Computed values

crystal, symmetry, system, theory, remark, result, measured
gallium trichloride (GaCl3), #2, at 8 GPa, rev-vdW-DF2, -, optical transition energy (median) 8.426 eV, -
Hg3MnSe4, #215, under biaxial strain of -0.5% in the (111) plane, DFT (PBEsol), doubtful: the differences between the cells may be largely numerical noise or rounding, orbital contribution to the magnetic moment of the most magnetic element 0.013 Bohr magnetons, -
FeRbO6I, #149, -, MACE-MPA-0 (machine-learned potential), -, bulk modulus B0 37 GPa, -
Zn4K2Cs2Sb3P, #8, +0.8% uniaxial deformation along [001], HSE06 hybrid DFT, -, maximum first-shell Cs–neighbour separation r_max 4.554 Å; mean transverse strain ε_trans -0.151 %, -
Pt2NiAg3, C2/m, on the lattice of Pt2NiCu3, DFT (PBEsol), -, Debye temperature from elastic constants 380.0 K, -
Ag5ZnLa4, #38, -, r2SCAN+SOC, -, E_f -0.29 eV per atom, -
Ba2SiOSe3, #11, -, HSE06 hybrid DFT, -, mass per unit volume 4.278 g/cm3; average nearest-neighbor distance 2.254 Å; cell length a 6.806 Å; cell length b 7.033 Å; c 9.308 Å; conventional unit-cell parameter β 104.5 °, -
V2MnS2Se2, #12, up-up-down spin configuration, HSE12s, -, largest on-site spin moment 4.253 Bohr magnetons, -
Nb3TaC4, #11, at 3 GPa, SCAN, -, DOS within ~0.4 eV of EF 0.340 states/eV per atom, -
LiAs3O8, #12, under biaxial strain of +3% in the (001) plane, evGW@r2SCAN, -, calculated lowest direct bandgap 4.410 eV, -
Al2GaB2P5, #160, -, evGW0@r2SCAN, -, calculated lowest direct bandgap 1.907 eV; optical transition energy (median) 6.147 eV, -
CoAsS3, C2/m, -, rev-vdW-DF2, -, DOS within ~0.2 eV of EF 0.062 states/eV per atom, -
Rh2TaMg, #225, -, HSE12, -, DOS within ~0.2 eV of EF 0.453 states/eV per atom; ⟨vF⟩ 5.433 10⁵ m/s, -
Ti2PdFe, #123, -, r2SCAN meta-GGA, "doubtful: the run may have ended in a false, metastable or unconverged electronic or spin state", magnetic moment per atom 0.01 μB/atom, -
Ni3CoSe4, #215, -, HSE06 hybrid DFT, doubtful, largest on-site spin moment 2.190 Bohr magnetons, -
AlB5N5As, #187, -, HLE17, -, electron band mass 0.11 m₀, -
C2H8ClNOPb, #2, -, r2SCAN+D3(BJ), doubtful, hole effective mass mh* harmonically averaged over directions 6.299 m₀, -
GePSe, #12, -, HSE06+D3(BJ), -, calculated lowest direct bandgap 1.327 eV, -
HfAg2SO6, #146, -, DFT (PBEsol), -, hole effective mass mh* harmonically averaged over directions 1.584 m₀; optical transition energy (median) 6.986 eV, -
SnZn2SiO6, #146, -, rSCAN, doubtful: it includes the strain energy of another functional's geometry, E_f -1.99 eV per atom, -
Al3Ga3ScN7, #8, -4.5% uniaxial deformation along [010], mBEEF, -, calculated lowest direct bandgap 3.155 eV, -
Al5PSb4, #160, under biaxial strain of +1.5% in the (0001) plane, DFT-LDA, -, calculated lowest direct bandgap 0.259 eV, -
1T-chromium ditelluride, #164, -, HSE06 hybrid DFT, -, calculated E_gap 0.00 eV, -
C4H12Br4FeAs, #216, at 2 GPa, HSEsol, -, hole effective mass mh* harmonically averaged over directions 0.850 m₀; largest on-site spin moment 3.961 Bohr magnetons, -
Zn5Mg2Se2Te5, #160, using the Mg2Cd5Se2Te5 cell parameters, DFT (PBEsol), -, hole effective mass mh* harmonically averaged over directions 0.185 m₀, -
AuCa2P, #160, -, r2SCAN meta-GGA, doubtful, hole effective mass mh* harmonically averaged over directions 1.154 m₀, -
AuRhFe, #129, -, PBEsol+SOC, -, DOS within ~0.2 eV of EF 1.007 states/eV per atom; largest on-site spin moment 2.742 Bohr magnetons; maximum on-site orbital magnetic moment (absolute value) 0.052 Bohr magnetons, -
A-type yttrium oxide, #164, -3.6% uniaxial deformation along [1-100], PBEsol0, -, calculated lowest direct bandgap 6.629 eV, unstrained Y2O3 (Ia-3): band gap 5.6 eV (approximate)
CCl3F3Ge, #12, -, PET-MAD-S 1.6+D3(BJ) (machine-learned potential), -, cell volume per atom 21.4 Å³ per atom, -
YScN2, C2, +1% biaxial strain in the (010) plane, DFT (PBEsol), -, energy relative to the unstrained structure 3.105 meV per atom; mean in-plane normal stress in the tension-positive convention 4.019 GPa, -
PtNi3Ge4, Pm, +1.5% uniaxial strain along [010], MACE-MPA-0 (machine-learned potential), -, energy relative to the unstrained structure 0.657 meV per atom; uniaxial stress (tension positive) 0.990 GPa, -
quaternary Heusler CoFeCrGe, -, under biaxial strain of +0.8% in the (001) plane, DFT-LDA, -, magnetic moment per atom 0.75 μB/atom, "unstrained CoFeCrGe (F-43m): saturation moment per atom 0.7625 μB (polycrystal, 1.8 K, VSM)"